| Formula | Symmetry | System | Theory | Remark | Result | experiment |
|---|---|---|---|---|---|---|
| C15 HfW2 | - | - | r2SCAN | - | lattice constant a 7.586 Å | a = 7.594 Å (MgCu2 type) |
| Ga3AlIn2N6 | P31m, #157 | (10-10) surface, 14.8 Å thick film | PBEsol | - | surface energy 1.60 J/m² | - |
| BaThTe4 | C2/m, #12 | (110) surface, 17.1 Å thick film | PBEsol | - | density of states within about 0.2 eV of the Fermi level 0.292 states/eV per atom | - |
| WSiC2 | P63mc, #186 | (11-20) surface, 7.8 Å thick film | PBE | - | density of states within about 0.2 eV of the Fermi level 0.297 states/eV per atom | - |
| ZrO2 | Pnma, #62 | (010) surface, 5.1 Å thick film | AM05 | - | electron affinity 2.01 eV | ZrO2 (phase not stated): electron affinity 2.5 eV |
| InYAl2N4 | P3m1, #156 | - | PET-OMAD-S+D3(BJ) (machine-learned potential) | - | volume 13.2 Å³ per atom | - |
| wurtzite GaAs | P63mc | (10-10) surface, 3.5 Å film | PBEsol | - | surface energy 0.51 J/m² | GaAs (F-43m): surface energy 0.73 J/m² (single crystal, (110) face, indentation bend fracture) |
| PtNiSi2 | - | (010) film, about 12 Å thick (on the ordered crystal's own axes), with Ir for the outermost Pt | PBEsol | - | work function 4.86 eV | - |
| NaNbO2 | P63/mmc | (11-20) surface, 4.5 Å film | PBE | - | electron affinity 2.68 eV | - |
| orthorhombic GeSe | - | free-standing 2D crystal, layer number N = 1 | LDA | - | electron affinity 3.71 eV | GeSe (Pnma): electron affinity 4.27 eV (ionisation energy less the band gap) |
| FeRhSi | P-62m, #189 | - | r2SCAN | - | calculated band gap 0.00 eV | - |
| ordered MgGe0.5Si0.5N2 | Pc, #7 | substitutional O impurity at the N site (site 2 of 4), 1/16 substitution | PBE | - | lattice constant a 5.146 Å; lattice constant b 6.604 Å; lattice constant c 5.469 Å; mean distance from the doped site to its 4 nearest neighbours 2.042 Å; change in volume per atom 1.357 % | - |
| Ag2S | Cmcm | (100) surface, 7.0 Å film | PBEsol | - | surface energy 0.47 J/m² | - |
| paraguanajuatite (Bi2Se3) | - | free-standing 2D crystal, 3 layers thick | PBE+D3(BJ) | - | calculated smallest direct gap 0.379 eV | Bi2Se3 (tetradymite-type layered, R-3m): optical gap 0.82 eV (few layers, film, 2 layers, optical absorption) |
| WMoTe4 | Pmmn | sheet, 2 layers | HSE06@PBE | - | electron affinity 3.41 eV | - |
| InS | Pnnm, #58 | (010) surface, 5.3 Å thick film | r2SCAN | doubtful: it includes the strain energy of another functional's geometry | surface energy 0.85 J/m² | - |
| CdO | P42/mnm, #136 | (001) surface, 7.2 Å thick film | PBEsol+D3 | - | electron affinity 4.95 eV | - |
| TaSiC2 | P63mc | (11-20) surface, 4.8 Å film | PBEsol | - | work function 4.27 eV | - |
| TiNb | Pm-3m, #221 | - | r2SCAN | doubtful: it includes the strain energy of another functional's geometry | energy of mixing from Nb and Ti in the Im-3m structure 34.02 meV/atom | - |
| Ga2GeSiO7 | Cm | (010) surface, 12.2 Å film | PET-OMAD-S (machine-learned potential) | - | surface energy 1.31 J/m² | - |
| CdInAlO4 | R3m | neutral In vacancy, 28-atom cell, from the pure elements | r2SCAN+rVV10 | doubtful: it includes the strain energy of another functional's geometry | formation energy 9.40 eV | - |
| KInTe2 | I4/mcm, #140 | - | PBEsol | - | hole mass (harmonic mean over directions) 0.571 m_e | - |
| MgPbI4 | P-3m1, #164 | - | PBE+D3(BJ) | - | lattice constant a 4.295 Å; lattice constant c 14.03 Å | - |
| Fe2Co2PtNi | Amm2 | (010) surface, 7.3 Å film | PBEsol | - | mean distance to the nearest neighbour 2.454 Å; distance between the film's outermost nuclei 5.576 Å; shortest distance between two atoms 2.404 Å | - |